[DFT-r2SCAN] scandium chromium oxide ScCrO4 (I41/amd): lattice constant a = 6.768 Å, lattice constant c = 6.069 Å
[DFT-r2SCAN] YCo2Ni2Sn6 intermetallic (Fmm2): formation energy = -0.2 eV/atom
[DFT-r2SCAN] francium niobium bromide Fr2NbBr6 (Fm-3m), (1 1 1) surface, film thickness 12.4 Å: density of states within about 0.2 eV of the Fermi level = 1.391 states/eV per atom
[GW (G0W0 from r²SCAN)] sodium zirconium chloride Na2ZrCl6 (R-3), two-dimensional crystal, 2-layer slab: theoretical smallest direct gap = 7.253 eV
[DFT (LDA)] Co4Pd3 (Immm): net magnetic moment = 1.1 μB/atom
[DFT-HSE06] ruthenium manganese sulfide RuMn3S6 (R-3), point defect H_i⁰, 30 atoms per supercell (remark: not the ground state): density of states within about 0.4 eV of the Fermi level = 0.262 states/eV per atom, spin polarisation near the Fermi level = 81.71 %, net spin moment of the cell = 33.99 μB, largest spin moment on one atom = 3.731 μB
[DFT-r2SCAN] FeSi2 (P4/mmm), Bi substituting for Si, 1 in 16: lattice constant a = 2.753 Å, lattice constant c = 5.153 Å, mean distance from the doped site to its 5 nearest neighbours = 2.590 Å, change in volume per atom = 6.406 %
[PET-OMat-S (machine-learned potential)] Nb3Mo intermetallic (P4/mmm), point defect V_Nb⁰ (next to 8 Nb), 32-atom cell, Mo-rich growth conditions: formation energy = 2.5 eV
[DFT-PBEsol] CaPb2O2Cl2, In substituting for Pb in a sheet, 1 in 10 (remark: doubtful): ionization energy = 5.0 eV
[DFT-HSE06] RbAuTe (P63/mmc), (11-20) surface, 7.0 Å film: electron affinity = 2.5 eV
[DFT-r2SCAN] Mg4Zn3 intermetallic (P6/mmm), point defect Ag_Mg (14-fold site), substitution level 1/24: density of states within about 0.4 eV of the Fermi level = 0.298 states/eV per atom
[DFT-PBEsol] Ti3VRh4 intermetallic (I4/mmm): volume = 14 Å³/atom
[DFT-r2SCAN] Ag3In intermetallic (C2/m), point defect Ga_In, substitution level 1/8: density of states within about 0.4 eV of the Fermi level = 0.300 states/eV per atom
[DFT-PBEsol] Sc2AsTe (P63/mmc), neutral As interstitial, 32-atom cell (remark: doubtful: the average over energy may be far from the value at the Fermi level itself, and can even change the other way): density of states within about 0.4 eV of the Fermi level = 0.453 states/eV per atom
[WC] Ag2Cr2O7 (P-1), Mg substituting for Ag (5-fold site), 1 in 8: net spin moment of the cell = 1 μB, largest spin moment on one atom = 0.576 μB
[DFT-r2SCAN] yttrium palladium silicide YPd2Si2 (I4/mmm): lattice constant a = 4.131 Å, lattice constant c = 9.941 Å, density = 7.008 g/cm³, mean distance to the nearest neighbour = 2.539 Å, shortest distance between two atoms = 2.324 Å; vs measured: a = 4.128, c = 9.857 Å (powder, X-ray diffraction)
[DFT-r2SCAN] Ag2CdGeSe3Te(0 1 0) surface (Cm), film thickness 16.8 Å: ionization energy = 5.7 eV
[DFT-HSE06] ZrAuCu, (100) film, about 8 Å thick, with Pt for the outermost Au (remark: doubtful): net magnetic moment = 0.2 μB/atom
[DFT-HSE06] SrNbO3 (Pnma), (001) surface, 11.3 Å film: density of states within about 0.2 eV of the Fermi level = 0.319 states/eV per atom
[DFT-HSE06] AlB2GaN4 (P3m1), point defect Pb_Ga (site 2 of 2), 12.5% Pb-doped: theoretical gap between filled and empty levels = 1.162 eV, net spin moment of the cell = 1 μB, largest spin moment on one atom = 0.302 μB
[DFT-HSE06] zirconium nickel bismuth antimonide Zr3Ni4Bi2Sb2 (Fmm2), point defect Nb_Zr (site 2 of 2), substitution level 1/9: theoretical widest gap near the Fermi level = 0.600 eV, theoretical gap between filled and empty levels = 0.000 eV
[PET-OMat-S (machine-learned potential)] lanthanum silver copper arsenide La2AgCu3As4 (P-4m2), point defect V_As⁰ (site 1 of 3), vs. pure elements, 30 atoms/cell: formation energy = 0.4 eV
[DFT-r2SCAN] hafnium titanium nickel silicide HfTiNi2Si2 (Pmn21), (1 0 0) surface, film thickness 3.7 Å: surface energy = 2.4 J/m2
[MACE-MPA-0 (machine-learned potential)] Zr2NbBi intermetallic (P4/mmm): lowest optical phonon at the zone centre (negative if imaginary) = 91.97 cm⁻¹
[DFT (LDA)] aluminum antimonide AlSb (P42/mnm), (1 0 0) surface, film thickness 11.2 Å: ionization energy = 5.2 eV; vs measured: AlSb (phase not stated): ionisation energy 5.22 eV (photothreshold)
[r²SCAN+SOC] lanthanum iridium tin antimonide LaIr2SnSb (Cmme), point defect Ga_Sn, substitution level 1/6: density of states within about 0.4 eV of the Fermi level = 0.562 states/eV per atom
[PET-OMAD-S (machine-learned potential)] AlGaPSb (Cm): shear modulus (Hill average) = 33.17 GPa, Young's modulus (Hill average) = 84.72 GPa, Poisson's ratio (Hill average) = 0.277, Vickers hardness (empirical estimate) = 5.009 GPa, longitudinal speed of sound in a polycrystal = 5.010 km/s, transverse speed of sound in a polycrystal = 2.783 km/s
[PET-OMAD-S (machine-learned potential)] copper tin oxide Cu6SnO8 (Fm-3m), point defect Sn_Cu⁰, vs. pure elements, 30 atoms/cell: formation energy = -0.8 eV
[DFT-r2SCAN] half-Heusler GePdZr(1 1 0) surface (F-43m), film thickness 6.5 Å (remark: doubtful): surface energy = 2.0 J/m2
[DFT-PBEsol] calcium palladium gallium germanide CaPdGa2Ge (I4mm), (1 0 0) surface, film thickness 4.1 Å: surface energy = 1.1 J/m2
[DFT-PBEsol] C3In2N3Zr8 (P-3m1), point defect V_N⁰ (site 2 of 2), 48 atoms per supercell: density of states within about 0.4 eV of the Fermi level = 0.331 states/eV per atom
[DFT (LDA)] Ba2Se5Si (Cm), point defect Se_Si⁰, vs. pure elements, 32 atoms/cell (remark: doubtful: it includes the strain energy of another functional's geometry): formation energy = 2.1 eV